[PBEsol] Au₂Lu in P6/mmm, uniaxially strained by +2.4% along [0001]: calculated energy gap = 0.00 eV
[DD-RSH-CAM] CdSe₃TeZn₃ in Imm2: calculated energy gap = 1.63 eV
[evGW@r2SCAN] SrCu2O2 in I41/amd, +1.5% biaxial strain in the (110) plane: calculated energy gap = 2.94 eV [measured: unstrained SrCu2O2 (I41/amd): band gap 3.3 eV]
[HSE06] Rb₂S₂Zn in Ibam: calculated energy gap = 3.64 eV
[BLYP] Ga4Al2N3AsP2 in R3: calculated energy gap = 0.00 eV
[B1WC] AlCuS₂ in Pmn2₁: calculated energy gap = 1.36 eV [measured: AlCuS2 (chalcopyrite, I-42d): band gap 3.49 eV (300 K, direct, electroreflectance)]
[r2SCAN] Cu₃Nb in Fm3̄m: calculated energy gap = 0.00 eV
[LDA] Pb₂SeSn₂Te₃ in Cmmm, at a pressure of 2 GPa: calculated energy gap = 0.00 eV
[PBEsol] Ce2CuRuSi2 in P-4m2, +1.5% biaxial strain in the (001) plane: calculated energy gap = 0.00 eV
[HSE06] MgYRh2Sn2 in P-3m1: calculated energy gap = 0.00 eV
[r2SCAN] O₄TaTi in I4̄m2, biaxial ε_∥ = +1.6%, (001) plane: calculated energy gap = 0.00 eV
[HSE06+D3] C₈H₂F₄S₄ in C2/m, at a pressure of 4.5 GPa: calculated energy gap = 2.73 eV
[TPSS] AuGaSeTe in P4mm: calculated energy gap = 0.00 eV
[PBEsol] Co₃Cu₄Pt in P2/m, biaxial ε_∥ = -0.8%, (001) plane: calculated energy gap = 0.00 eV
[HSE06] V2O5 in C2/c, on the lattice of Ta2O5: calculated energy gap = 2.56 eV [measured: unstrained V2O5 (orthorhombic layered (Pmmn)): optical gap 2.3 eV (single crystal, 300 K, transmission EELS)]
[PBEsol] Br₂ITl in P6₃/mmc: calculated energy gap = 1.55 eV
[r2SCANh] Ba₂NbO₆Tl in R3̄: calculated energy gap = 3.53 eV
[vdW-DF2] Co₈Cu₄SiSn₃ in R3̄m: calculated energy gap = 0.00 eV
[LDA] FePd₂Rh in P4/mmm, parallel spin configuration: calculated energy gap = 0.00 eV
[AM05] CoLa₆Sn₂ in P6̄2m, biaxial ε_∥ = +1.5%, (0001) plane: calculated energy gap = 0.00 eV
[WC] HfInPd₂ in P4/mmm, biaxial ε_∥ = +0.8%, (001) plane: calculated energy gap = 0.00 eV [measured: unstrained HfInPd2 (Heusler, Fm-3m): band gap 0 eV (a metal, no gap)]
[r2SCAN] V6OsCo in Pm-3: calculated energy gap = 0.00 eV
[PBEsol+D3(BJ)] BaCdP₂Sr in Cmc2₁: calculated energy gap = 0.81 eV
[HSE06] ordered Zr₀.₃₇₅Ti₀.₆₂₅Si in Pm: calculated energy gap = 0.00 eV